Computed values

At the HSE06 level, Ba3Lu2TcO9 in P-3m1 shows a highest Tc on-site moment magnitude within atom-centered spheres of 0.54 μ_B.
At the r²SCAN level, ordered Cu₃Sn₀.₅Si₀.₅ in Pmm2 shows a Cu 3d orbital occupancy per atom of 9.8, a DOS-weighted average of E − EF over occupied Cu 3d states of -3.49 eV, a Sn 5s orbital occupancy per atom of 1.5, a DOS-weighted average of E − EF over occupied Sn 5s states of -8.33 eV, a Sn 5p orbital occupancy per atom of 3.4 and a DOS-weighted average of E − EF over occupied Sn 5p states of -4.16 eV.
According to r2SCAN+rVV10, CsNpSn₂Br₈ in P1̄ has an n-type DOS effective mass of 13 m_e, a CB effective density of states at 300 K of 1.2e+21 cm⁻³, an energy separation to the next conduction band of the same spin of 0.04 eV, an energy separation to the opposite-spin conduction band minimum of 0.21 eV, a hole effective mass of 5.3 m_e and a mdh* of 6.5 m_e.
According to r²SCAN, cementite-type Fe₃B has a C11 of 326 GPa, a C12 of 153 GPa, a C13 of 145 GPa, a C22 of 343 GPa, a C23 of 151 GPa and a C33 of 356 GPa.
According to r2SCAN+rVV10, Ga4SnSe7 in Pmn21 has an average volume per atom of 26.4 Å³ per atom. As measured, Ga4SnSe7 (Pc) has a volume of 26.25 Å³/atom (293 K, diffraction).
At the r²SCAN level, FePd₈Cu₂ in C2/m shows a volume dependence of the magnetic moment, ∂ln m/∂ln V of 0.21 and a bulk modulus of elasticity of 179 GPa.
At the r2SCAN+rVV10 shifted to the HSE06 gap level, C₆H₁₁N₃ in C2/c shows a principal refractive index at 589 nm (axis nearly normal to the ab plane) of 1.61, a 589 nm refractive index along an indicatrix axis inclined at 4° to a of 1.68 and a nb(589 nm) of 1.71.
At the r²SCAN level, BaAuGe₃ in I4mm shows an energy width ΔE of the hyperbolic window of 0.00 eV and a mean ε2 over 800–2500 nm (interband only, no Drude term) of 26.